Computed values

Ir2PdSi2 (space group P4/mbm) / DFT (LDA) / computed E$_{gap}$ 0.0 eV
MgCuGaSe3 (space group Cm) / evGW0@r2SCAN / computed E$_{gap}$ 1.2 eV
Ca1 Ga3 Zn1 (space group I$\bar{4}$m2, no. 119) / hybrid DFT (HSE06) / minimum optical phonon frequency ω$_{min}$ at the Γ point (imaginary modes negative) 67.60 1/cm
Ag1 Au1 Te1 Y2 (space group P$\bar{6}$m2, no. 187) / HISS / cell volume per atom 27 Å³/atom
C2 Na2 Pd1 (space group P$\bar{3}$m1, no. 164), -3.6% axial strain in the [0001] direction / DFT (r2SCAN) / computed E$_{gap}$ 0.7 eV; vs experiment: unstrained C2 Na2 Pd1 (P-3m1): smallest direct gap 2.09 eV (powder, diffuse reflectance)
Al2 Ga1 In3 Sb6 (space group P3m1, no. 156) / TASK / CBM effective mass 0.06 m_0
Pd2 Ta1 (space group Immm, no. 71) / DFT (LDA) / minimum optical phonon frequency ω$_{min}$ at the Γ point (imaginary modes negative) 125.0 1/cm
In1 N6 Sc2 Y3 (space group Cmmm, no. 65) / DFT (r2SCAN) / computed direct gap E$_{g}$,dir 0.980 eV